Computed values

When CaPdBN (space group #129) is calculated with rMS-RPBEl, the volume is 13.7 Å³/atom.
We ran DFT (PBEsol) on Cu2SnTe3 (space group Cmc21) and found that its volume is 28.0 Å³/atom.
When InGaSTe (space group #46) (at 1.5 GPa) is calculated with DFT (PBEsol), the volume is 24.4 Å³/atom.
When Ba2Al3GaSe8 (space group Pm) is calculated with MACE-MPA-0 (machine-learned potential), the volume is 29.9 Å³/atom.
When TiSn3SSe7 (space group Pm) (-0.8% biaxial strain in the (001) plane) is calculated with rev-vdW-DF2, the volume is 24.6 Å³/atom.
We ran DFT (r2SCAN) on W₃Mo₂ (space group #69) (-1.5% uniaxial strain along [001]) and found that its volume is 15.8 Å³/atom.
When CaH₂ (space group #225) (-0.5% biaxial strain in the (001) plane) is calculated with PET-MAD-S 1.6 (machine-learned potential), the volume is 12.9 Å³/atom. Measurements on unstrained CaH2 (Pnma) find a volume of 12.23 Å³/atom (293 K, diffraction).
We ran DFT (PBEsol) on Na2PtS2 (space group Immm) (-0.8% uniaxial strain along [010]) and found that its volume is 19.6 Å³/atom.
We ran DFT (r2SCAN) on C₁₄H₁₈Br₂At₂N₂ (space group #2) (remark: doubtful) and found that its volume is 13.3 Å³/atom.
When L10 NiFe (+3% uniaxial strain along [100]) is calculated with EAM (force field) (remark: not the ground state), the volume is 10.4 Å³/atom. In experiments on unstrained NiFe (P4/mmm), the volume is 11.49 Å³/atom (diffraction).
When K₂PbBr₆ (space group #87) is calculated with LAK, the volume is 33.8 Å³/atom.
When Li₃BiO₄ (space group #139) is calculated with DFT (r2SCAN), the volume is 9.9 Å³/atom.
We ran DFT (PBEsol) on RaMoF₆ (space group #166) (+1% biaxial strain in the (11-20) plane) and found that its volume is 15.6 Å³/atom.
We ran DFT (r2SCAN) on Sc₂O (space group #186) and found that its volume is 15.7 Å³/atom.
We ran rigid-ion Morse (force field) on Al₂Ti₂O₇ (space group #15) and found that its volume is 12.0 Å³/atom.
When AgTaF₆ (space group #132) is calculated with r²SCAN0+SOC, the volume is 14.7 Å³/atom. In experiments on AgTaF6 (P42/mcm), the volume is 14.98 Å³/atom (diffraction).
We ran DFT (PBEsol) on La4N2O3 (space group C2/m) and found that its volume is 18.8 Å³/atom.
When CuGeF₄ (space group #15) (at 3 GPa) is calculated with DFT (r2SCAN), the volume is 12.6 Å³/atom.
We ran DFT (PBEsol) on FeGaO4 (space group I41md) (-1.6% biaxial strain in the (001) plane) and found that its volume is 9.2 Å³/atom.
We ran PET-OMAD-S (machine-learned potential) on In₃B₂SbAs₄ (space group #44) (-1.2% uniaxial strain along [100]) and found that its volume is 22.5 Å³/atom.
We ran rev-vdW-DF2 on GaI2 (space group Cm) and found that its volume is 40.2 Å³/atom. When GaI2 (R3c) is measured, the volume is 39.97 Å³/atom (diffraction).
When ramsdellite TiO2 (space group Pnma) (-1.5% uniaxial strain along [010]) is calculated with PET-OMAD-S (machine-learned potential), the volume is 11.2 Å³/atom. In the lab, unstrained TiO2 (Pnma) shows a volume of 11.43 Å³/atom (diffraction).
We ran hybrid DFT (HSE06) on LiCo2IO6 (space group R3) and found that its volume is 9.7 Å³/atom.
When NaLaPb₂O₆ (space group #123) is calculated with SevenNet-l3i5 (machine-learned potential), the volume is 15.5 Å³/atom.